Calculated properties

* NaCmI4 (#2): r2SCAN+rVV10 volume 37.6 Å³ per atom
* Ir1 Zn4 Zr5 (#123): r²SCAN volume 18.2 Å³ per atom
* Ca2 F9 Li1 Rb3 (#164): r²SCAN volume 16.2 Å³ per atom
* BaCo2P2 (I4/mmm): r²SCAN volume 17.9 Å³ per atom
* SrCaNi4Sn2 (P-6m2): r²SCAN volume 20.6 Å³ per atom
* Cl18 Cs1 Gd1 Nb6 (#146): r2SCAN+rVV10 volume 24.9 Å³ per atom
* Al3 Cu1 Hf3 Pd2 (#189): r²SCAN volume 16.9 Å³ per atom
* Mn1 Ni1 Si1 (#62): r²SCAN volume 12.0 Å³ per atom
* K3 La3 O8 Pu1 (#166): r²SCAN volume 19.4 Å³ per atom
* Au3 Cu1 La2 (#25): r²SCAN volume 23.6 Å³ per atom
* Al4 Ti3 Zn2 (#12): r²SCAN volume 15.5 Å³ per atom
* Al2 As6 Sr5 (#55): r2SCAN+rVV10 volume 26.9 Å³ per atom
* As2 Cu1 Ga3 Te2 (#115): r2SCAN+rVV10 volume 24.6 Å³ per atom
* Mg2Cu3Ga (P63/mmc): r²SCAN volume 14.5 Å³ per atom
* Pt7AlSn2 (I4/mmm): r²SCAN volume 17.5 Å³ per atom
* Ag1 Al1 Ge1 O4 (#82): r²SCAN volume 14.3 Å³ per atom
* Ac1 O2 S1 Y1 (#99): r²SCAN volume 21.5 Å³ per atom
* Rh2 Sn3 Ti3 (#189): r²SCAN volume 17.8 Å³ per atom
* La14 Mg1 Sr1 (#123): r²SCAN volume 36.9 Å³ per atom
* N2 Ti1 V1 (#123): r²SCAN volume 9.3 Å³ per atom
* In5 La2 Pt3 (#36): r²SCAN volume 22.8 Å³ per atom
* Fe3 Ti5 (#123): r²SCAN volume 13.7 Å³ per atom
* CaYAu2 (P4/mmm): r²SCAN volume 23.0 Å³ per atom
* Ga5 Sn2 (#12): r²SCAN volume 21.7 Å³ per atom
* Ca3 Cu1 Pt8 (#160): r²SCAN volume 18.1 Å³ per atom
* YBiGeO5 (Pbca): r²SCAN volume 14.1 Å³ per atom
* Cu1 Se4 Sr1 Te2 (#121): r2SCAN+rVV10 volume 26.0 Å³ per atom
* Mg3Pd5Ag (P63/mcm): r²SCAN volume 15.7 Å³ per atom
* As1 Mn1 V1 (#62): r²SCAN volume 14.7 Å³ per atom; vs experiment: As1 Mn1 V1 (P4/nmm): volume 14.97 Å³/atom (diffraction)
* O1 Pd1 Pu1 Te2 (#129): r²SCAN volume 22.2 Å³ per atom
* Cs5 Pb2 S4 (#12): r2SCAN+rVV10 volume 38.6 Å³ per atom
* NaIn(TeO3)2 (Pbca): r²SCAN volume 15.1 Å³ per atom; vs experiment: volume 14.96 Å³/atom (298 K, diffraction)